HISS run on trigonal WMo₂Se₂Te₄ (space group P3m1, no. 156), substitutional phosphorus on the tellurium site (site 2 of 4), substitution level 1/28 finished: calculated energy of the lowest unoccupied state relative to the highest occupied state = 0.576 eV, net spin magnetic moment per cell = 1 μ_B, maximum local spin moment = 0.636 μ_B
PBEsol+U run on M′-samarium tantalate finished: calculated energy of the lowest unoccupied state relative to the highest occupied state = 2.627 eV
r2SCAN-L run on trigonal Ga₂₃GeSe₁₂S₁₂ (space group P31m, no. 157) finished: calculated energy of the lowest unoccupied state relative to the highest occupied state = 0.043 eV
HISS run on orthorhombic Sr₃Sn₂O₇ (space group Cmcm, no. 63), substitutional germanium on the oxygen site (site 1 of 4), substitution level 1/14 finished: calculated energy of the lowest unoccupied state relative to the highest occupied state = 1.012 eV
DD-RSH-CAM run on hexagonal NaZnP (space group P6₃/mmc, no. 194), substitutional aluminum on the zinc site, substitution level 1/8 finished: calculated energy of the lowest unoccupied state relative to the highest occupied state = 0.000 eV
r2SCAN run on monoclinic InGa₇Sb₈ (space group Cm, no. 8), substitutional bismuth on the antimony site (site 8 of 8), substitution level 1/24 finished: calculated energy of the lowest unoccupied state relative to the highest occupied state = 0.018 eV
WC run on monoclinic In₅AlAs₆ (space group Pm, no. 6), substitutional tin on the indium site (site 5 of 5), substitution level 1/10 finished: calculated energy of the lowest unoccupied state relative to the highest occupied state = 0.000 eV
HSE06 run on Sc2Pd (space group Fd-3m), Lu substituting for Sc (14-fold site), 1 in 16 finished: calculated energy of the lowest unoccupied state relative to the highest occupied state = 0.000 eV
LDA run on orthorhombic Ge₁₅Si (space group Fmm2, no. 42), substitutional gallium on the germanium site (site 4 of 5), substitution level 1/30 finished: calculated energy of the lowest unoccupied state relative to the highest occupied state = 0.000 eV
HSE06 run on trigonal GaAl₅As₂Sb₄ (space group P3m1, no. 156), neutral arsenic monovacancy (site 2 of 2), 48-atom supercell finished: calculated energy of the lowest unoccupied state relative to the highest occupied state = 0.000 eV
r2SCAN0 run on triclinic MgV₄O₁₀ (space group P1̄, no. 2), substitutional tungsten on the vanadium site (4-fold site), substitution level 1/8 finished: calculated energy of the lowest unoccupied state relative to the highest occupied state = 3.210 eV, net spin magnetic moment per cell = 5 μ_B, maximum local spin moment = 1.582 μ_B
HSE06 run on rhombohedral Mg₃In₂O₆ (space group R3m, no. 160), substitutional zinc on the indium site (5-fold site), substitution level 1/6 finished: calculated energy of the lowest unoccupied state relative to the highest occupied state = 1.637 eV, net spin magnetic moment per cell = 1 μ_B, maximum local spin moment = 0.652 μ_B
SOGGA11-X run on hexagonal mercury(II) oxide, substitutional cobalt on the mercury site, 8.33% Co-doped finished: calculated energy of the lowest unoccupied state relative to the highest occupied state = 3.657 eV, net spin magnetic moment per cell = 3 μ_B, maximum local spin moment = 2.709 μ_B
optB86b-vdW run on LiAlSi (space group F-43m), neutral Si-on-Al antisite, 48-atom cell finished: calculated energy of the lowest unoccupied state relative to the highest occupied state = 0.000 eV
PBE0-1/3 run on 2H-cuprous aluminate, substitutional ruthenium on the aluminum site, 5.56% Ru-doped finished: calculated energy of the lowest unoccupied state relative to the highest occupied state = 4.027 eV, net spin magnetic moment per cell = 1 μ_B, maximum local spin moment = 0.740 μ_B
HSE12 run on trigonal Rb₂RhF₆ (space group P3̄m1, no. 164), substitutional potassium on the rubidium site, substitution level 1/6 finished: calculated energy of the lowest unoccupied state relative to the highest occupied state = 2.924 eV, net spin magnetic moment per cell = 3 μ_B, maximum local spin moment = 0.826 μ_B
LDA run on YGa2AlN4 (space group Pmm2), neutral Ga vacancy, 32-atom cell finished: calculated energy of the lowest unoccupied state relative to the highest occupied state = 0.035 eV
HSE06 run on monoclinic CsK₃Mg₂Pb₂ (space group Pm, no. 6), substitutional scandium on the magnesium site, substitution level 1/8 (remark: doubtful) finished: calculated energy of the lowest unoccupied state relative to the highest occupied state = 0.000 eV
PBEsol0 run on triclinic Cu₃Nb₂O₈ (space group P1̄, no. 2) (remark: not the ground state) finished: calculated energy of the lowest unoccupied state relative to the highest occupied state = 3.511 eV, maximum local spin moment = 0.754 μ_B [experimental value: ordered moment 0.69 μB (triclinic, polar helicoidal magnetic phase, powder, for Cu, 1.6 K)]
PBE0 run on tetragonal Li₂InGaSe₄ (space group I4̄, no. 82), neutral antisite gallium on the lithium sublattice (site 1 of 2), 40-atom supercell finished: calculated energy of the lowest unoccupied state relative to the highest occupied state = 2.036 eV
BEEF-vdW run on monoclinic In₈Te₃Se₃S₂ (space group Pm, no. 6), neutral antisite indium on the tellurium sublattice (site 2 of 3), 32-atom supercell finished: calculated energy of the lowest unoccupied state relative to the highest occupied state = 0.000 eV
SCAN+rVV10 run on SnGe9Si2 (space group P-4m2), Sb substituting for Sn, 1 in 4 finished: calculated energy of the lowest unoccupied state relative to the highest occupied state = 0.000 eV
rev-vdW-DF2 run on trigonal Sn₂PtS₂Se₄ (space group P3m1, no. 156), neutral antisite sulfur on the selenium sublattice (site 3 of 4), 63-atom supercell finished: calculated energy of the lowest unoccupied state relative to the highest occupied state = 0.135 eV
HSE06+D3(BJ) run on tetradymite-type Bi₂Se₂Te, substitutional chlorine on the selenium site, substitution level 1/14 finished: calculated energy of the lowest unoccupied state relative to the highest occupied state = 0.000 eV